{"compound": "kesterite SnZnCu2Se4", "system": "at 1.5 GPa", "method": "PBEsol", "volume [Å³ per atom]": 22.2, "measured": "SnZnCu2Se4 (I-42m) at ambient pressure: volume 22.93 Å³/atom (diffraction)"}
{"compound": "orthorhombic ordered Zn0.25Cd0.75Te", "space_group": "No. 38", "method": "SOGGA11", "volume [Å³ per atom]": 38.3}
{"compound": "cubic PtZrSi", "space_group": "No. 216", "method": "r2SCAN", "theoretical band gap [eV]": 1.50}
{"compound": "MgCuZn2Se4", "space_group": "I-42m", "system": "on the lattice of MgAgZn2Se4", "method": "HSE06", "remark": "without LO-TO splitting", "top optical phonon [cm⁻¹]": 241}